Compound & Symmetry & Theory & Remark & Mean atomic volume [Å^3/atom] & measured \\
\hline
NaCaTlSn & F4̄3m, no. 216 & PBEsol & - & 27 & - \\
Pd₂PtNi₅ & Cmmm, no. 65 & EAM (force field) & - & 12 & - \\
Ta₃V₃Si₂Ge & P6̄, no. 174 & SevenNet-l3i5 (machine-learned potential) & - & 15 & - \\
Na₂ScO₆I & R3̄, no. 148 & MACE-MPA-0 (machine-learned potential) & - & 12 & - \\
FeRu₃CoNi₂ & Amm2, no. 38 & r²SCAN & doubtful & 12 & - \\
TaWN₂ & Pc, no. 7 & PBEsol & - & 10 & - \\
Pd2CuAl & Pmmm & HSE06 & - & 14 & - \\
La₂Au₃CuAl₄ & P4̄m2, no. 115 & PBEsol & - & 20 & - \\
Mg₆Se₂STe₃ & P31m, no. 157 & HSE06 & - & 29 & - \\
Sr₂CaAu & Pnma, no. 62 & SevenNet-0 (machine-learned potential) & - & 39 & - \\
Ca2RhF8 & C2/m & r²SCAN & - & 13 & - \\
Tl₄InI₅ & Immm, no. 71 & r2SCAN+rVV10 & - & 42 & - \\
TaNbTe8 & P422 & PET-OMAD-S (machine-learned potential) & - & 29 & - \\
TiRh₂Ni & P4/mmm, no. 123 & r²SCAN & - & 13 & - \\
TlHgInCl₆ & P312, no. 149 & PBEsol & - & 30 & - \\
LaCuAuGe₂ & I4̄m2, no. 119 & r2SCAN+rVV10+SOC & - & 19 & - \\
PuRh₃ & Pm3̄m, no. 221 & r²SCAN & - & 16 & volume = 16.11 Å³/atom (diffraction) \\
Rb₂NiCl₅ & I4mm, no. 107 & r2SCAN+rVV10 & - & 28 & - \\
HfTiNbSi₆ & Imm2, no. 44 & PET-OMat-S (machine-learned potential) & - & 15 & - \\
ordered Mn₈Si₀.₅Ge₀.₅ & C2/m, no. 12 & HSE06 & - & 11 & - \\
V₂TiMoO₈ & Cmm2, no. 35 & PBEsol & - & 10 & - \\
Hf₂TiVTa₄Ge₄ & Amm2, no. 38 & HSE06 & - & 17 & - \\
ZnInAsSe & R3m, no. 160 & PET-OMat-S (machine-learned potential) & - & 27 & - \\
InGa₃P₃Sb & Cm, no. 8 & PET-OMAD-S (machine-learned potential) & - & 23 & - \\
Li₂BeGeSe₄ & I4̄, no. 82 & HSE06 & - & 22 & - \\
WCo₂Ni & P4/mmm, no. 123 & r²SCAN & - & 11 & - \\
Ta₃Pd & Pm3̄n, no. 223 & PBEsol & - & 17 & - \\
ScAgCuIn & F4̄3m, no. 216 & r2SCAN+D3(BJ) & - & 17 & - \\
Zr₂Ni₄GaSb & C2/m, no. 12 & PBEsol & - & 15 & - \\
TbTiSi & P4/nmm & MACE-MPA-0 (machine-learned potential) & - & 20 & volume = 20.44 Å³/atom (diffraction) \\
hafnium monosilicide & C2/c, no. 15 & OFR2 & - & 17 & HfSi (Pnma): volume = 16.97 Å³/atom (diffraction) \\
TaAg₈ & I4/mmm, no. 139 & TM & - & 17 & - \\